ordered Na0.5Li0.5Sn2As2 (P2/m, no. 10), biaxially strained by +1.6% in the (001) plane by PET-OMAD-S (machine-learned potential) => strain energy per atom 3.530 meV per atom, average in-plane stress (σxx + σyy)/2 (tensile > 0) 1.420 GPa
γ′-AlCu3, biaxially strained by +0.5% in the (010) plane by GGA-PBE => d_max from Al to its first coordination shell 2.629 angstrom, lattice strain perpendicular to the (010) planes -0.416 %
MgCdZnO3 (Cm) by r²SCAN => volume per atom 13.3 Å³ per atom
L12 FePd3 (Pm-3m, no. 221) by GGA-PBE => bulk modulus 169 GPa; vs lab value: bulk modulus 188 GPa (atomically ordered cubic (Cu3Au type), single crystal, high-pressure single-crystal neutron diffraction)